Computed values

Task: estimate the r2SCAN+D3(BJ)-ATM result for Br substituting for S in tolovkite (IrSbS) (P213) (1 in 8) (remark: doubtful: the moment doesn't fit the electron count, so bands are partly filled on this k-mesh).
Answer: net spin magnetic moment per cell 0.777 μB and largest local magnetic moment (spin contribution) 0.087 μB

Q: What does HSEsol give for Si(P) in a sheet of GeP (substituted fraction x = 1/18) (remark: doubtful)?
A: The electron affinity (EA) is 4.91 eV.

Task: estimate the r²SCAN result for a (110) slab of tetragonal intermetallic LaYAgAl (P4mm) (5.0 Å thin film).
Answer: work function 2.97 eV

Q: What does HSE give for I(Se) (4-fold site) in monoclinic lanthanum selenide LaSe2 (C2/m) (substituted fraction x = 1/20)?
A: The computed largest energy gap near the Fermi level is 0.966 eV and the computed energy gap between occupied and unoccupied states is 0.000 eV.
Experiment gives LaSe2 (P21/c) a band gap of 1.06 eV (film, optical transmission).

Q: What does HSEsol give for a (100) slab of tetragonal BaLaS2F (P4/nmm) (4.2 Å thin film)?
A: The electron affinity (EA) is 2.91 eV.

Q: What does HSE give for Ti(Mo) (site 3 of 4) in cubic intermetallic Nb3Mo13 (Pm-3m) (substituted fraction x = 1/26)?
A: The electronic density of states near the Fermi level (within about 0.4 eV) is 0.416 states/eV per atom.

Q: What does r²SCAN give for Cd substituting for Zn in Zn4B6O13 (I-43m) (1 in 8)?
A: The computed largest energy gap near the Fermi level is 3.846 eV and the computed energy gap between occupied and unoccupied states is 3.846 eV.
Measurements on undoped Zn4B6O13 (I-43m) find a band gap of 5.71 eV (UV cutoff edge in transmission).

Q: What does PET-OMat-S (machine-learned potential) give for Se(P) in tetragonal strontium magnesium palladium phosphide SrMgPd5P2 (P4/mmm) (substituted fraction x = 1/8)?
A: The substitutional energy is 0.28 eV.

Q: What does BEEF-vdW give for Ge(Si) (3-fold site) in monoclinic hafnium nickel silicide Hf2Ni2Si3 (P21/m) (substituted fraction x = 1/12) (remark: doubtful: it includes the strain energy of another functional's geometry)?
A: The substitutional energy is 0.62 eV.

Q: What does r²SCAN give for Zr(Nb)^{0} in orthorhombic zirconium niobium phosphide ZrNb2P (Cmcm) (24-atom supercell, elemental reference states)?
A: The E_form is 0.16 eV.

Task: estimate the HSEsol result for a (101) slab of tetragonal intermetallic W4Rh5Zn (P4/mmm) (10.9 Å thin film) (remark: doubtful: it includes the strain energy of another functional's geometry).
Answer: surface energy γ 3.32 J m⁻²

Task: estimate the r²SCAN result for monoclinic intermetallic Ti4TaW13 (Cm) (pair in the middle configuration) (remark: doubtful: the reference from which the result counts may be unsound).
Answer: binding energy Eb of the defect pair (negative for attraction) 0.047 eV